Calculated properties

r2SCAN predicts that Cd6Te5Se (Cm, no. 8) (+0.75% (010) biaxial strain) has an average volume per atom of 34.4 Å³/atom.
PBEsol predicts that platinum (P6_3/mmc, no. 194) has an average volume per atom of 15.1 Å³/atom. As measured, Pt (Fm-3m) has a volume of 15.09 Å³/atom (diffraction).